Calculated properties

| Crystal | Space group | Theory | Result | measured |
|---|---|---|---|---|
| MgZn2-type ScTc₂ | - | DFT-r2SCAN | theoretical VBM–CBM gap 0.00 eV | band gap = 0 eV (a metal, no gap) |
| NaLi₂NpCl₆ | R3 | r2SCAN+U | distance to the convex hull 46 meV/atom; crystal density 3.39 g/cc | - |